Simulation summary

Crystal  Space group  System  Functional  Remark  Result  experiment
Mn₂PI  No. 187  -  r2SCAN meta-GGA  not the ground state  DOS within ~0.2 eV of EF 0.484 states/eV per atom; ⟨vF⟩ 3.577 10⁵ m/s; electron spin polarization in an energy window around EF 10.59 %; maximum spin magnetic moment on a single atom 3.912 Bohr magnetons  -
Ti8Si5Ge3  C2/m  -3% biaxial strain in the (100) plane, other dimensions held  DFT (PBE)  -  energy relative to the unstrained structure 30.03 meV/atom; average in-plane stress (σxx + σyy)/2 (tensile > 0) -11.31 GPa  -
AgBiO₂  No. 99  -  r2SCAN meta-GGA  -  hole effective mass (harmonic mean over directions) 0.549 m0  -
MnCoPt₃Pd₃  No. 115  -  PET-OMat-S (machine-learned potential)  without LO-TO splitting  ω_max(Γ) 206 cm^-1  -
Ti₆GaSn  No. 187  -  r2SCAN meta-GGA  doubtful  DOS within ~0.2 eV of EF 0.691 states/eV per atom  -
AlZnInO₄  No. 160  -  DFT (PBE)  doubtful  hole effective mass (harmonic mean over directions) 3.011 m0  -
HfTaC2  P4/mmm  -  LAK  -  formation energy from the elements -0.90 eV per atom  -
CsCl-type RuAl  -  -  r2SCAN meta-GGA  without LO-TO splitting  ω_max(Γ) 325 cm^-1  -
Mo₃SnSe₈  No. 187  -  PET-OMAD-S (machine-learned potential)  doubtful: it includes the strain energy of another functional's geometry  formation energy from the elements -0.49 eV per atom  -
TaNb4P5  Amm2  -  r2SCAN meta-GGA  -  formation energy from the elements -1.08 eV per atom  -
Cs₂PtCl₆  No. 225  -  DFT (PBE)  -  volume per atom 33.0 Å³ per atom  volume = 29.41 Å³/atom (diffraction)
KAlRu₂O₆  No. 44  -  r2SCAN+rVV10  doubtful: the average over energy may be far from the value at the Fermi level itself, and can even change the other way  DOS within ~0.2 eV of EF 0.587 states/eV per atom  -